When LaLuF$_{6}$ in P2/m is calculated with PBE, the bulk modulus is 67 GPa.

We ran rev-vdW-DF2 on BP in P63/mmc and found that its bulk modulus is 73 GPa. As measured, BP (F-43m) has a bulk modulus of 173 GPa.

When PbAl2ZrO6 in P4/mmm is calculated with PBEsol, the bulk modulus is 206 GPa.

When ordered Ta$_{0.25}$Nb$_{0.75}$As$_{0.5}$P$_{0.5}$ in Cm is calculated with MACE-MPA-0 (machine-learned potential), the bulk modulus is 197 GPa.

When ordered Zn$_{0.8}$Hg$_{0.2}$Te in Imm2 is calculated with Stillinger-Weber (force field), the bulk modulus is 50 GPa.

We ran MACE-MPA-0 (machine-learned potential) on chalcopyrite cadmium tin diarsenide and found that its bulk modulus is 47 GPa.

We ran PET-OMat-S (machine-learned potential) on Fe4Ni in Fmmm and found that its bulk modulus is 151 GPa. When Fe0.8Ni0.2 (alloy, ε (hcp), P63/mmc) is measured, the bulk modulus is 171.8 GPa (high-pressure phase, extrapolated to zero pressure, diamond-anvil XRD).

When B2 LiAg is calculated with r2SCAN, the bulk modulus is 44 GPa.

When rhombohedral germanium monotelluride is calculated with LDA, the bulk modulus is 48 GPa. In experiments on it, the bulk modulus is 36.7 GPa (resonant ultrasound spectroscopy at room temperature).

When cubic perovskite potassium manganese trifluoride in Pm$\bar{3}$m is calculated with MACE-MPA-0 (machine-learned potential) (remark: not the ground state), the bulk modulus is 58 GPa. Experimentally, it has a bulk modulus of 64.89 GPa (perovskite, single crystal, 298 K, adiabatic, ultrasonic pulse).

When PdAgCuBi in P3m1 is calculated with PET-OMAD-S (machine-learned potential), the bulk modulus is 93 GPa.

We ran SevenNet-0 (machine-learned potential) on RuCoGeSi in Pmn2$_{1}$ and found that its bulk modulus is 154 GPa.

We ran MACE-MPA-0 (machine-learned potential) on MnFeCo3Ni3 in P4mm and found that its bulk modulus is 173 GPa.

We ran PBEsol on MgLiBi in F$\bar{4}$3m and found that its bulk modulus is 37 GPa.

When Ti$_{3}$NbN$_{4}$ in Pm$\bar{3}$m is calculated with SevenNet-l3i5 (machine-learned potential), the bulk modulus is 301 GPa.

When LaLuH$_{6}$ in R$\bar{3}$m is calculated with PET-OMat-S (machine-learned potential), the bulk modulus is 84 GPa.